First-principles data

CdVF4 (P2_1/c, monoclinic) / r2SCAN+U / formation energy: -2.72 eV per atom
orthorhombic perovskite LaCrO3 / r2SCAN+U / formation energy: -3.20 eV per atom [lab value: formation enthalpy = -1536 kJ/mol (298.15 K, from solid-state cell emf measured at 875-1175 K)]
ordered LaSb0.5As0.5 (I4_1/amd, tetragonal) / r²SCAN / formation energy: -1.65 eV per atom
Ag3SbS3 (P63) / r2SCAN+rVV10 / formation energy: -0.08 eV per atom [lab value: Ag3SbS3 (R3c): formation enthalpy = -141 kJ/mol, or -0.209 eV/atom (298 K, EMF)]
CaFe4S2 (P4_2/mnm, tetragonal) / r²SCAN / formation energy: -0.47 eV per atom
Zr2Co3Si (P6_3/mmc, hexagonal) / r²SCAN / formation energy: -0.48 eV per atom
CsMgSb (P6_3/mmc, hexagonal) / HSEsol / formation energy: -0.57 eV per atom
SrAlPO (P6_3mc, hexagonal) / r²SCAN / formation energy: -2.11 eV per atom